DFT results

[HSE06] orthorhombic zirconium platinum silicide (ZrPtSi2) (Cmcm), (001)-oriented surface, 5.9 Å thick layer: electronic density of states near the Fermi level (within about 0.2 eV) = 0.561 states/eV per atom
[PBEsol] tetragonal Ca-Ir-Ga compound CaIrGa3 (I4mm) (remark: without LO-TO splitting): top zone-centre optical mode = 243 cm-1
[r2SCAN+D3(BJ)] gamma-InSe (R3m): CBM effective mass = 0.12 m_e; vs experimental value: electron mass 0.138 m_e (gamma polytype, rhombohedral, in the basal plane, cyclotron mass measurement)
[PBEsol] cubic rubidium magnesium cadmium fluoride (Rb2MgCdF6) (Fm-3m), (110)-oriented surface, 9.0 Å thick layer: calculated VBM–CBM gap = 2.93 eV
[HSE06+D3(BJ)] monoclinic bismuth indium telluride (BiIn3Te6) (P21/m), atomically thin sheet, 2L: ionisation energy = 4.68 eV
[mBEEF] B2 VRu (Pm-3m), Ag incorporated on the vanadium sublattice, sublattice concentration 1/16 (remark: doubtful: it includes the strain energy of another functional's geometry): energy of substitution = 0.81 eV
[r2SCAN+rVV10] rhombohedral titanium vanadium oxide (TiVO3) (R-3): largest single-site spin moment (m_max) = 1.978 μ_B
[r2SCAN] rhombohedral Al4PAsSb2 (R3m), neutral Al vacancy defect (next to 1 P and 3 Sb), 32-atom simulation cell: total spin magnetic moment of the cell = 0.987 μ_B, largest single-site spin moment (m_max) = 0.252 μ_B
[HSE06] monoclinic ordered Sn0.5Ge0.5O2 (C2/m), neutral Ge vacancy defect, 36-atom simulation cell: avg. 1NN radial relaxation around the defect (+ outward, − inward) = 0.141 Å, max. displacement of host atoms = 0.256 Å
[PBEsol] MgCd3Hg4Te8 (Pm), neutral Cd vacancy (site 3 of 3), 32-atom cell, from the pure elements: formation energy = 2.18 eV
[PBEsol] CrCu8 (I4/mmm): min. optical phonon freq. at Γ (imag. as negative) = 138.2 cm-1
[r2SCAN-L] B2CV6 (R-3): electronic density of states near the Fermi level (within about 0.4 eV) = 0.754 states/eV per atom
[BEEF-vdW] rhombohedral La8AsTe4S3 (R-3m), neutral As self-interstitial, 32-atom simulation cell: electronic density of states near the Fermi level (within about 0.4 eV) = 0.537 states/eV per atom
[r2SCAN] rhombohedral Fe-Co-Ni compound Fe3Co3Ni (R3m): electronic density of states near the Fermi level (within about 0.2 eV) = 0.806 states/eV per atom, spin polarisation near the Fermi level = -67.63 %, largest single-site spin moment (m_max) = 2.889 μ_B
[PBEsol] corundum-type V2O3, Zr incorporated on the vanadium sublattice, sublattice concentration 1/16 (remark: doubtful): energy of substitution = -1.38 eV
[optPBE-vdW] trigonal scandium zinc oxide (Sc2Zn2O5) (P-3m1), (10-10)-oriented surface, 8.3 Å thick layer (remark: doubtful: it includes the strain energy of another functional's geometry): surface formation energy = 1.36 J m⁻²
[HISS] trigonal TlGeSbBr6(11-20) slab (P312), 10.7 Å thick layer: CBM depth below vacuum = 3.77 eV
[r2SCAN] Ag2In (P-62m), Cd substituting for In (site 1 of 2), 16.7% Cd (remark: doubtful: the k-mesh, or the interpolation on it, may be too coarse): electronic density of states near the Fermi level (within about 0.4 eV) = 0.222 states/eV per atom
[r2SCAN] orthorhombic Ti2VSi2Ge(010) slab (Cmmm), 10.7 Å thick layer: workfunction = 3.84 eV
[r2SCAN] rhombohedral Sr2AsAt (R-3m): cell parameter a = 4.645 Å, unit-cell parameter c = 24.08 Å, ρ = 5.094 g/cm^3, mean NN distance = 3.233 Å, average distance d_avg from As to the 6 nearest atoms = 3.097 Å
[HLE17] monoclinic magnesium cadmium zinc oxide (Mg6CdZnO8) (C2/m): calculated largest energy gap near the Fermi level = 3.610 eV, calculated HOMO-LUMO energy gap ΔE_HL = 3.610 eV
[r2SCAN] orthorhombic titanium molybdenum germanide (TiMo2Ge6) (C222), Al incorporated on the Ge sublattice (next to 5 Ge, 2 Mo and 3 Ti), sublattice concentration 1/24: cell parameter a = 4.886 Å, length of lattice vector b = 8.425 Å, unit-cell parameter c = 6.670 Å, ⟨d⟩ from the doped site to its 10 NNs = 2.733 Å, atomic volume change ΔΩ/Ω_0 = -0.067 %
[PBEsol] monoclinic Zn3Cd3S2SeTe3 (Cm): harmonic mean of the directional hole effective masses = 0.181 m_e, E_mix (ref. Cd6S2SeTe3 and Zn6S2SeTe3, both Cm) = 2.397 meV atom⁻¹
[r2SCAN+D4] tetragonal cesium lanthanum iodide (Cs3LaI6) (P42/m), Br incorporated on the I sublattice (5-fold site), sublattice concentration 1/24 (remark: doubtful: it includes the strain energy of another functional's geometry): energy of substitution = -0.48 eV